Calculated properties

Q: What does PET-OMAD-S+D3(BJ) (machine-learned potential) give for orthorhombic tantalum nickel sulfide (space group Cmcm) (-0.5% biaxial strain in the (010) plane)?
A: The min. optical phonon freq. at Γ (imag. as negative) is 42.38 1/cm.

Q: What does PBE+D3(BJ) give for trigonal Bi2SnSb2Te7 (space group P-3m1) (at 0.5 GPa) (remark: without LO-TO splitting)?
A: The maximum zone-center phonon frequency (no LO-TO splitting) is 166 1/cm.

Q: What does DFT (PBEsol) give for Hf2Nb3C2N3 (space group R3m) (at 6 GPa)?
A: The average volume per atom is 11 Å³ per atom.

Task: estimate the DFT (PBEsol) result for CdZnGa4O8 (space group F-43m) (remark: doubtful).
Answer: harmonic mean of the directional hole effective masses 2.086 mₑ

Q: What does DFT (PBEsol) give for ScCu2GaO4 (space group P-3m1) (at 3 GPa) (remark: doubtful)?
A: The harmonic mean of the directional hole effective masses is 0.997 mₑ.

Q: What does PET-OMat-S (machine-learned potential) give for hexagonal ordered Mo0.5W0.5Ru2Co (space group P-6m2) (+1% biaxial strain in the (0001) plane)?
A: The average volume per atom is 14 Å³ per atom.

Q: What does DFT (PBEsol) give for rhombohedral RhMo (space group R-3m) (+2% biaxial strain in the (0001) plane) (remark: without LO-TO splitting)?
A: The maximum zone-center phonon frequency (no LO-TO splitting) is 174 1/cm.

Task: estimate the DFT (PBE) result for rhombohedral VHf4C5 (space group R-3m) (on the lattice of Ta4VC5).
Answer: electronic density of states near the Fermi level (within about 0.2 eV) 0.272 states/eV per atom

Q: What does RPBE give for cubic GaAu2Ag (space group F-43m)?
A: The electronic density of states near the Fermi level (within about 0.2 eV) is 0.315 states/eV per atom and the mean Fermi velocity ⟨v_F⟩ is 9.936 10⁵ m/s.

Task: estimate the DFT (PBE) result for a nanosheet of indium monosulfide.
Answer: computed VBM–CBM gap 1.7 eV

Q: What does MACE-MPA-0 (machine-learned potential) give for orthorhombic FeNi3 (space group Pmmn) (+4.5% shear strain between [100] and [001])?
A: The strain-induced change in total energy is 5.281 meV atom⁻¹ and the σ_shear is 3.330 GPa.

Task: estimate the DFT (PBEsol) result for rhombohedral zinc germanium nitride (space group R3m).
Answer: average volume per atom 12 Å³ per atom
In experiments on ZnGeN2 (Pna21), the volume is 11.40 Å³/atom (diffraction).

Task: estimate the DFT (PBEsol) result for delta′-NbN (space group P63/mmc) (+2.4% biaxial strain in the (0001) plane).
Answer: average volume per atom 11 Å³ per atom
In experiments on unstrained NbN (P63/mmc), the volume is 10.55 Å³/atom (diffraction).

Task: estimate the r2SCAN meta-GGA result for tetragonal PbK2Br6 (space group P4/mnc).
Answer: volumetric mass density 4.134 g/cm3, average nearest-neighbor distance 2.888 Å, cell length a 7.369 Å, unit cell dimension c 11.31 Å and mean bond length between the Pb site and its 6 nearest neighbours 2.722 Å

Q: What does r2SCAN meta-GGA give for monoclinic AlGa4InSb6 (space group Cm) (-1.5% biaxial strain in the (001) plane)?
A: The maximum distance from Sb to its first-shell neighbors is 2.795 Å and the out-of-plane strain ε_⊥ for the (001) orientation is 1.126 %.

Task: estimate the DFT-LDA result for orthorhombic ReMoW2S8 (space group Imm2) (remark: doubtful: it includes the strain energy of another functional's geometry).
Answer: E_f -0.9 eV atom⁻¹